First-principles data

Q: What does r²SCAN give for HfAl$_2$Ge in No. 139?
A: The bulk modulus K is 118 GPa.

Task: estimate the r²SCAN result for LaMg$_2$P$_2$ in No. 164.
Answer: bulk modulus K 73 GPa

Task: estimate the r²SCAN result for Li$_4$CaO in No. 156.
Answer: bulk modulus K 20 GPa

Q: What does r2SCAN+rVV10 give for Si$_2$Te$_2$SeS in No. 5?
A: The bulk modulus K is 22 GPa.

Q: What does r²SCAN give for Ca$_3$HgO$_2$(O$_2$)$_2$ in No. 5?
A: The bulk modulus K is 88 GPa.

Task: estimate the r2SCAN+rVV10 result for Zn$_5$In$_2$Sn$_5$N$_{12}$ in No. 8.
Answer: bulk modulus K 149 GPa

Task: estimate the r²SCAN result for Ni$_2$Pd$_6$CuAu$_3$Al$_6$ in No. 8.
Answer: bulk modulus K 166 GPa

Task: estimate the r²SCAN result for SrSi$_4$O$_9$ in No. 150.
Answer: bulk modulus K 120 GPa

Q: What does r2SCAN+rVV10 give for NbCl$_5$ in No. 12?
A: The bulk modulus K is 13 GPa.

Task: estimate the r2SCAN+rVV10 result for YbSc$_2$ZrS$_6$ in No. 12.
Answer: bulk modulus K 54 GPa

Task: estimate the r²SCAN result for Nb$_3$Mo$_2$Si$_3$C in No. 193.
Answer: bulk modulus K 234 GPa

Task: estimate the r²SCAN result for Co$_2$IrPd$_6$Pt in No. 123.
Answer: bulk modulus K 203 GPa

Task: estimate the r²SCAN result for HfSnN$_2$ in No. 166.
Answer: bulk modulus K 159 GPa

Experimentally, AlBO3 (R-3c) has a bulk modulus of 207.2 GPa (synchrotron powder XRD in a diamond anvil cell at room temperature).
Task: estimate the r²SCAN result for AlBO$_3$ in No. 62.
Answer: bulk modulus K 215 GPa

Task: estimate the r²SCAN result for Al3Mo8N16 in P63/mmc.
Answer: bulk modulus K 307 GPa

Task: estimate the r²SCAN result for LaTh$_2$Ru$_3$ in No. 13.
Answer: bulk modulus K 96 GPa

Task: estimate the r²SCAN result for Ba$_3$Ta$_2$O$_8$ in No. 166.
Answer: bulk modulus K 75 GPa

Task: estimate the r²SCAN result for Li2CoN in P21/c.
Answer: bulk modulus K 65 GPa

Task: estimate the r2SCAN+rVV10 result for Ba$_5$Bi$_2$S$_2$ in No. 36.
Answer: bulk modulus K 29 GPa

Q: What does r²SCAN give for Ag$_3$ReO$_6$ in No. 148?
A: The bulk modulus K is 107 GPa.

Q: What does r²SCAN give for Ti2Os3Si in I4/mmm?
A: The bulk modulus K is 285 GPa.

Task: estimate the r²SCAN result for NaAlO2 in P41212.
Answer: bulk modulus K 86 GPa

Task: estimate the r2SCAN+U+rVV10 result for WTeO$_6$ in No. 148.
Answer: bulk modulus K 88 GPa

Q: What does r2SCAN+rVV10 give for CsLuTe$_2$ in No. 194?
A: The bulk modulus K is 32 GPa.

Q: What does r²SCAN give for HfGa$_2$Al in No. 119?
A: The bulk modulus K is 116 GPa.

Q: What does r²SCAN give for CsTa3Si6N12 in P-62m?
A: The bulk modulus K is 109 GPa.

Task: estimate the r2SCAN+rVV10 result for KTa14Si14N35 in P-6.
Answer: bulk modulus K 94 GPa

Q: What does r2SCAN+rVV10 give for YSbO$_3$ in No. 148?
A: The bulk modulus K is 36 GPa.

Task: estimate the PBEsol result for NaLaTa$_2$O$_7$ in No. 74.
Answer: bulk modulus K 155 GPa

Q: What does r²SCAN give for Sr2ZrTiO6 in P21/c?
A: The bulk modulus K is 172 GPa.

Task: estimate the r2SCAN+rVV10 result for CuMg$_3$AlTe$_5$ in No. 1.
Answer: bulk modulus K 45 GPa

Task: estimate the r2SCAN+rVV10 result for NaCu5S3 in P6322.
Answer: bulk modulus K 59 GPa